{"compound": "spinel MnCr₂S₄", "method": "PBE", "remark": "not the ground state", "CBM effective mass [m_0]": 0.60}
{"compound": "AlB₃N₄", "space_group": "Pmm2", "method": "GFN1-xTB (tight binding)", "remark": "doubtful: it relaxed to a cell whose proportions differ from the given one's by over 8%", "harmonic mean of the directional hole effective masses [m_0]": 1.355}
{"compound": "BaF₂", "space_group": "Fm-3m", "system": "using the SrF₂ cell parameters", "experiment": "unstrained BaF2 (fluorite, Fm-3m): highest zone-centre phonon 240.9 cm⁻¹ (single crystal, 300 K, Raman spectroscopy)", "method": "WC", "remark": "without LO-TO splitting", "ω_max(Γ) [1/cm]": 339}
{"compound": "W2CoSi", "space_group": "F-43m", "method": "HSE03", "maximum local spin moment [μB]": 1.566}
{"compound": "Sb₄PO₄I", "space_group": "C2/m", "method": "r²SCAN", "average first-shell bond length around the Sb site [Å]": 2.249}
{"compound": "MnNiCoPd", "space_group": "P4mm", "method": "PBEsol", "average volume per atom [Å^3/atom]": 12.3}
{"compound": "Ba3Sn2O7", "space_group": "I4/mmm", "experiment": "a = 4.129, c = 21.46 Å (powder)", "method": "PBEsol", "mass per unit volume [g/cc]": 6.888, "mean distance to the closest neighbouring atom [Å]": 2.226, "length of lattice vector a [Å]": 4.143, "length of lattice vector c [Å]": 21.39, "⟨d⟩ from the Sn site to its 6 NNs [Å]": 2.070}
{"compound": "SnSeTe", "space_group": "P3m1", "system": "uniaxial strain ∥ [1-100]: -2.25%", "method": "LDA", "average volume per atom [Å^3/atom]": 26.4}
{"compound": "rock-salt ScSb", "experiment": "formation enthalpy -224 kJ/mol (298 K, direct synthesis calorimetry)", "method": "PBEsol", "formation enthalpy [eV/atom]": -1.00}
{"compound": "VTaC₂", "space_group": "P-6", "system": "at p = 10 GPa", "method": "PBEsol", "volume strain εV [%]": -3.635}
{"compound": "NiCo2S4", "space_group": "Fd-3m", "method": "LDA", "average volume per atom [Å^3/atom]": 13.5}
{"compound": "CsKH₆SnO₆", "space_group": "R3", "system": "+3% (0001) biaxial strain", "method": "GLLB-SC", "remark": "doubtful", "harmonic mean of the directional hole effective masses [m_0]": 3.522}
{"compound": "Ge5C3", "space_group": "P-43m", "method": "PBEsol", "lowest zone-centre optic mode frequency (negative when imaginary) [1/cm]": 138.0}
{"compound": "Li₆CoAs₂", "space_group": "P-62m", "method": "PET-OMat-S (machine-learned potential)", "Hill shear modulus [GPa]": 16.73, "aggregate Young's modulus Y (VRH) [GPa]": 44.01, "elastic tensor component C11 [GPa]": 84.67, "elastic tensor component C12 [GPa]": 28.38, "elastic tensor component C13 [GPa]": 7.18, "elastic tensor component C33 [GPa]": 102.8}
{"compound": "Pb₃Zr₂TiO₉", "space_group": "Pm", "system": "(001) in-plane biaxial strain of +2%, no out-of-plane cell relaxation", "method": "HSEsol", "theoretical electronic band gap [eV]": 3.75}
{"compound": "Tl3SbS3", "space_group": "R3m", "method": "r²SCAN", "remark": "doubtful: it includes the strain energy of another functional's geometry", "formation enthalpy [eV/atom]": -0.43}
{"compound": "TiWO₅", "space_group": "Amm2", "system": "+2.4% (010) biaxial strain", "method": "PBEsol+U", "E_strain [meV/atom]": 20.77, "mean biaxial stress (tension positive) [GPa]": 10.15}
{"compound": "ordered RuGe₀.₇₅Si₀.₂₅", "space_group": "R3", "system": "-1% (0001) biaxial strain", "method": "PBE", "perpendicular strain ε⊥ along the (0001) normal [%]": 0.612}
{"compound": "Ta₂O₅", "space_group": "Cmmm", "system": "-1% (100) biaxial strain", "method": "PET-MAD-S 1.6 (machine-learned potential)", "E_strain [meV/atom]": 4.262, "mean biaxial stress (tension positive) [GPa]": -5.020}
{"compound": "GeSc2Se2Te2", "space_group": "Imm2", "system": "-0.5% uniaxial strain along [010]", "method": "PBEsol", "E_strain [meV/atom]": 0.367, "uniaxial stress (tension positive) [GPa]": -0.770}
{"compound": "In₃Al₂GaSe₆", "system": "isolated sheet, isotropic in-plane strain of +1.5%", "method": "WC", "remark": "doubtful", "CBM depth below vacuum [eV]": 4.49}
{"compound": "CuBr", "system": "isolated sheet, using the CuI cell parameters", "method": "GFN1-xTB (tight binding)", "lowest zone-centre optic mode frequency (negative when imaginary) [1/cm]": 29.62}
{"compound": "low kalsilite (KAlSiO₄)", "method": "HSE06@PBE", "theoretical electronic band gap [eV]": 6.33}
{"compound": "Hf₂Zr₂S₇Se", "space_group": "Cm", "method": "r²SCAN", "⟨d⟩ from the Zr site to its 6 NNs [Å]": 2.582}
{"compound": "Ni3Sn4", "space_group": "C2/m", "system": "+1% uniaxial strain along [010], other dimensions held", "method": "PBE", "DOS near EF (about ±0.2 eV) [states/eV per atom]": 0.453, "E_strain [meV/atom]": 0.776, "uniaxial stress (tension positive) [GPa]": 1.430}
{"compound": "P₄S₅", "space_group": "P2₁/m", "system": "[100], [010] shear strain component = +1.8%", "method": "LAK", "remark": "doubtful", "harmonic mean of the directional hole effective masses [m_0]": 1.557}
{"compound": "L12 Fe₃Ge", "experiment": "saturation moment per atom 1.65 μB (cubic L1_2 (ε1), 0 K)", "method": "BLYP", "total magnetic moment per atom [μ_B/atom]": 1.62}
{"compound": "Pb₂MgMoO₆", "space_group": "Fm-3m", "method": "revPBE+U", "remark": "doubtful", "harmonic mean of the directional hole effective masses [m_0]": 0.782}
{"compound": "4H-Ge", "system": "+2% (0001) biaxial strain", "experiment": "unstrained Ge (4-layer polytype, P63/mmc): a = 3.99, c = 13.107 Å (powder X-ray diffraction refinement); unstrained Ge (Fd-3m): density 5.323 g/cm³ (at STP)", "method": "PBEsol", "length of lattice vector a [Å]": 4.096, "length of lattice vector c [Å]": 13.07, "mass per unit volume [g/cc]": 5.083, "mean distance to the closest neighbouring atom [Å]": 2.474, "shortest center-to-vertex distance in the Ge coordination polyhedron [Å]": 2.460, "longest Ge bond length in the first coordination shell [Å]": 2.494}
{"compound": "3R-WS2", "space_group": "R3m", "system": "-0.75% biaxial strain in the (0001) plane", "experiment": "unstrained WS2 (3R, R3m): optical gap 2.07 eV", "method": "GFN1-xTB (tight binding)", "theoretical electronic band gap [eV]": 1.83}
{"compound": "Ga₄NSb₃", "space_group": "Amm2", "method": "LDA", "remark": "doubtful: it includes the strain energy of another functional's geometry", "formation enthalpy [eV/atom]": 0.04}
{"compound": "rutile SnO₂", "system": "uniaxial strain ∥ [100]: +0.75%", "experiment": "unstrained SnO2 (P42/mnm): band gap 3.54 eV", "method": "r²SCAN", "theoretical electronic band gap [eV]": 1.72}